{"compound": "WV2Re2Al", "space_group": "Pm", "system": "2 + 2 superlattice", "method": "LDA", "calculated VBM–CBM gap [eV]": 0.0}
{"compound": "HfTaSi", "space_group": "Pnma", "method": "AM05", "cell volume per atom [Å³/atom]": 17}
{"compound": "TiNbC", "space_group": "P3m1", "system": "3 + 3 superlattice", "method": "HSE06", "formation energy from the elements [eV/atom]": -0.7}
{"compound": "cubic Nb3Sn", "method": "PBEsol", "cell volume per atom [Å³/atom]": 18, "measured": "volume 18.64 Å³/atom (diffraction)"}
{"compound": "LaCoSiP", "space_group": "P4/nmm", "method": "PBEsol", "net spin moment [μ_B/atom]": 0.1}
{"compound": "YTaO4", "space_group": "Cmc21", "method": "r2SCAN", "cell volume per atom [Å³/atom]": 13, "measured": "YTaO4 (P2/c): volume 12.25 Å³/atom (diffraction)"}
{"compound": "Mn2SSe2", "system": "two-dimensional structure, two layers, parallel, Se over S", "method": "r2SCAN+rVV10", "unit-cell edge length a [Å]": 3.567, "mean nearest-neighbour (NN) spacing [Å]": 2.505, "geometric thickness (center to center of the outermost atoms) [Å]": 14.82, "distance between the centres of the two layers [Å]": 8.932}
{"compound": "MoMnFeGa", "space_group": "F-43m", "method": "PBEsol+DMFT", "largest lasting magnetic moment of any d shell in the paramagnetic regime [μ_B]": 0.162, "largest equal-time local magnetic moment of any d shell [μ_B]": 1.912, "quasiparticle mass enhancement factor m*/mb": 1.320}
{"compound": "AgCu3Au3In", "space_group": "P3m1", "system": "2 + 2 superlattice", "method": "PET-MAD-S 1.6 (machine-learned potential)", "Hill-averaged shear modulus GH [GPa]": 21.02, "polycrystalline Young's modulus (Hill) [GPa]": 59.16, "Poisson's ratio (Hill)": 0.407, "longitudinal wave speed cL in a polycrystal [km s⁻¹]": 3.209, "transverse acoustic velocity vT in polycrystalline form [km s⁻¹]": 1.272, "Debye temperature derived from elastic moduli [K]": 170.1}
{"compound": "Ba2MgCu3Sb2P2", "space_group": "Pm", "system": "2 + 2 superlattice", "method": "r2SCAN", "remark": "doubtful: this method may have relaxed the cell to another structure than the given one", "DOS near EF (about ±0.4 eV) [states/eV per atom]": 0.223}
{"compound": "Sr2Zn2In4SnPb", "space_group": "P4mm", "system": "1 + 1 superlattice", "method": "PBEsol", "compression modulus [GPa]": 44}
{"compound": "TiIrRh", "space_group": "P2/m", "system": "1 + 1 superlattice", "method": "r2SCAN+SOC", "remark": "doubtful: it includes the strain energy of another functional's geometry", "formation energy from the elements [eV/atom]": -0.8}
{"compound": "TaAgCu2", "space_group": "I4/mmm", "method": "r2SCAN", "DOS near EF (about ±0.4 eV) [states/eV per atom]": 0.377}
{"compound": "Mn2Ga2Se5", "system": "two-dimensional structure, two layers, parallel, Se over Ga", "method": "LDA", "remark": "doubtful", "spin polarization ratio near the Fermi energy [%]": -4.95}
{"compound": "VAu2", "space_group": "Immm", "method": "r2SCAN", "remark": "doubtful: it relaxed to a cell whose proportions differ from the given one's by over 8%", "DOS near EF (about ±0.4 eV) [states/eV per atom]": 0.645, "spin polarization ratio near the Fermi energy [%]": 51.12, "highest spin moment of any atom [μ_B]": 2.068}
{"compound": "Nb2CoIrSi2", "space_group": "P-4m2", "system": "1 + 1 superlattice", "method": "PET-OMat-S (machine-learned potential)", "formation energy from the elements [eV/atom]": -0.6}